Computed values

r²SCAN+D3 run on EuPd2Si2 [I4/mmm, no. 139] finished: formation enthalpy = -0.87 eV/atom
MS2 run on fersmite (CaNb2O6) finished: formation enthalpy = -2.94 eV/atom; vs expt.: formation enthalpy = -2664 kJ/mol (powder, 298.15 K)
revPBE run on InSb finished: formation enthalpy = -0.15 eV/atom; vs expt.: formation enthalpy = -30.5 kJ/mol (298.15 K)
RPBE run on YPtSb [F-43m] finished: formation enthalpy = -1.20 eV/atom
revPBE+D3 run on CaBi2 [Cmcm, no. 63] finished: formation enthalpy = -0.64 eV/atom
DFT (PBEsol) run on B20 RuGe finished: formation enthalpy = -0.32 eV/atom
HSEsol run on YNiAl2 [Cmcm] finished: formation enthalpy = -0.73 eV/atom
DFT (r2SCAN) run on reedmergnerite (NaSi3BO8) finished: formation enthalpy = -2.86 eV/atom
optB88-vdW run on antifluorite Li2O finished: formation enthalpy = -2.07 eV/atom; vs expt.: formation enthalpy = -598 kJ/mol (298 K, Kubaschewski thermochemical tables)
revPBE run on NaYTe4O10 [P42/nbc, no. 133] finished: formation enthalpy = -1.43 eV/atom
r²SCAN+D3 run on K4Si23 [Pm-3n, no. 223] finished: formation enthalpy = -0.05 eV/atom
LAK run on 1T-VCl2 finished: formation enthalpy = -1.89 eV/atom; vs expt.: formation enthalpy = -110 kcal/mol (CdI2 type, 298 K)
vdW-DF-cx run on Mg3Cd [P63/mmc] finished: formation enthalpy = -0.07 eV/atom; vs expt.: formation enthalpy = -22.6 kJ/mol for Mg3Cd, or -0.0586 eV/atom (298 K)
BEEF-vdW run on rock-salt SrO finished: formation enthalpy = -2.83 eV/atom; vs expt.: formation enthalpy = -592 kJ/mol (298 K, Kubaschewski thermochemical tables)
revPBE+D3 run on LiN3 [C2/m, no. 12] finished: formation enthalpy = -0.13 eV/atom; vs expt.: formation enthalpy = 10.8 kJ/mol (298 K)
SCAN run on lacunar spinel GaV4Se8 [F-43m] finished: formation enthalpy = -0.87 eV/atom